Calculated properties

Within r2SCAN, monoclinic Ta2KTe4 (C2/m) is found to have a shear modulus of 18 GPa and a Young's modulus of 46 GPa.
matlockite-type strontium chlorofluoride (P4/nmm) was studied in r2SCAN, where its shear modulus equals 28 GPa and its Young's modulus equals 71 GPa.
Within r2SCAN, orthorhombic NbScDy2O7 (Imma) is found to have a shear modulus of 100 GPa and a Young's modulus of 254 GPa.
Within r2SCAN, triclinic Al7CoGd8O24 (P-1) is found to have a shear modulus of 120 GPa and a Young's modulus of 300 GPa.
Within r2SCAN, monoclinic CrFeY2O6 (P2_1/c) is found to have a shear modulus of 95 GPa and a Young's modulus of 247 GPa.
Er6Ag2In (Immm) was studied in r2SCAN, where its shear modulus equals 21 GPa and its Young's modulus equals 56 GPa.
Within r2SCAN, monoclinic TaZr5C6 (C2/m) is found to have a shear modulus of 190 GPa and a Young's modulus of 454 GPa.
Within r2SCAN+U, monoclinic AlFeNa2Si4O12 (C2) is found to have a shear modulus of 78 GPa and a Young's modulus of 195 GPa.
Within r2SCAN, triclinic V8Sc7MnO32 (P1) is found to have a shear modulus of 45 GPa and a Young's modulus of 122 GPa.
Within r2SCAN, orthorhombic barium thorate (Pnma) is found to have a shear modulus of 52 GPa and a Young's modulus of 136 GPa.
Within r2SCAN, Ca2Ge (Pnma) is found to have a shear modulus of 24 GPa and a Young's modulus of 59 GPa.
Within r2SCAN, TiWCu (P4/nmm) is found to have a shear modulus of 90 GPa and a Young's modulus of 234 GPa.
tetragonal Ta2Ba3S7 (I4/mmm) was studied in r2SCAN+rVV10, where its shear modulus equals 41 GPa and its Young's modulus equals 104 GPa.
Within r2SCAN, Zr16PdAs15 (Im-3m) is found to have a shear modulus of 67 GPa and a Young's modulus of 170 GPa.
hexagonal SnAlTi6 (P-6m2) was studied in r2SCAN, where its shear modulus equals 39 GPa and its Young's modulus equals 106 GPa.
Experimentally, Ti3SnC2 (P63/mmc) has a Young's modulus of 245 GPa (312 MAX phase, polycrystal, 298 K, nanoindentation). Within LDA, Ti3SnC2 (P63/mmc) is found to have a shear modulus of 129 GPa and a Young's modulus of 313 GPa.
Co6Al19 (C2/m) was studied in r2SCAN, where its shear modulus equals 71 GPa and its Young's modulus equals 181 GPa.
Within r2SCAN, orthorhombic Ni4B3 (Pnma) is found to have a shear modulus of 118 GPa and a Young's modulus of 310 GPa.
CuCd2AlSeS3 (Cm) was studied in r2SCAN, where its shear modulus equals 23 GPa and its Young's modulus equals 62 GPa.
Within r2SCAN, monoclinic RbZn4B3O9 (P2/c) is found to have a shear modulus of 24 GPa and a Young's modulus of 64 GPa.
tetragonal In6PtSr (P4/mmm) was studied in r2SCAN+rVV10, where its shear modulus equals 24 GPa and its Young's modulus equals 63 GPa.
cubic Ni6Lu3Si2 (Im-3m) was studied in r2SCAN, where its shear modulus equals 83 GPa and its Young's modulus equals 208 GPa.
Within r2SCAN, RuN2 (Pnnm) is found to have a shear modulus of 180 GPa and a Young's modulus of 453 GPa.
Within r2SCAN+rVV10, Cd3Te2Se (Cc) is found to have a shear modulus of 14 GPa and a Young's modulus of 38 GPa.
rhombohedral calcium magnesium oxide (R-3m) was studied in r2SCAN+rVV10, where its shear modulus equals 93 GPa and its Young's modulus equals 227 GPa.
Within r2SCAN, tetragonal CrNb2B2 (P4/mbm) is found to have a shear modulus of 201 GPa and a Young's modulus of 483 GPa.
As measured, HfO2 (P21/c) has a shear modulus of 109.2 GPa (powder, sonic resonance at room temperature). As measured, HfO2 (phase not stated) has a Young's modulus of 220 GPa. tetragonal hafnia (P4_2/nmc) was studied in r2SCAN+rVV10, where its shear modulus equals 74 GPa and its Young's modulus equals 199 GPa.
orthorhombic Ir2NiLa3 (Pnma) was studied in PBEsol, where its shear modulus equals 19 GPa and its Young's modulus equals 53 GPa.
Within r2SCAN, tetragonal Pd3Fe (I4/mmm) is found to have a shear modulus of 61 GPa and a Young's modulus of 166 GPa.
Within r2SCAN, orthorhombic AlLa2Te (Cmcm) is found to have a shear modulus of 29 GPa and a Young's modulus of 75 GPa.
Within r2SCAN, rhombohedral ZrNa2TeO6 (R-3) is found to have a shear modulus of 75 GPa and a Young's modulus of 192 GPa.
Within LDA, ThPdAl (P-62m) is found to have a shear modulus of 46 GPa and a Young's modulus of 122 GPa.